| Compound | Space group | System | Functional | Volume [Å³ per atom] | observed |
|---|---|---|---|---|---|
| Fr4BiAsP4 | Fmm2, #42 | - | r2SCAN | 42 | - |
| Be3N2 | P63/mmc | +1.2% biaxial strain in the (0001) plane | PBEsol | 7 | unstrained Be3N2 (Ia-3): volume 6.75 Å³/atom (diffraction) |
| CdScSe2 | P4/mmm, #123 | - | r2SCAN | 22 | - |
| NbTa2W3 | Cmm2, #35 | - | PBEsol | 17 | - |
| ordered Cs0.5Rb0.25K0.25H | Cmmm, #65 | - | HSE06 | 29 | - |
| Ga6P3SbAs2 | Cm, #8 | - | HSEsol | 22 | - |
| TiRuFeAl | I-4m2, #119 | - | PET-OMat-S (machine-learned potential) | 13 | - |
| pyrite-type osmium dioxide | - | - | PBEsol | 10 | OsO2 (P42/mnm): volume 10.75 Å³/atom (diffraction) |
| WSi3C4 | Amm2, #38 | - | HSE12s | 11 | - |
| Pb3As4 | P-43m, #215 | - | PBEsol | 29 | - |
| Ge3Pb11 | R3m, #160 | - | r2SCAN | 38 | - |
| Pd2GaAl2 | P-3m1, #164 | - | r2SCAN | 16 | - |
| Hf5W | P4/mmm, #123 | - | HISS | 22 | - |
| ordered Zr0.25Ti0.75S2 | R-3m, #166 | under 6 GPa | r2SCAN | 19 | - |
| InAl2N3 | Imm2, #44 | - | PBEsol | 12 | - |
| Rb3CdH5 | I4/mcm, #140 | under biaxial strain of +1.6% in the (001) plane | PBEsol | 21 | - |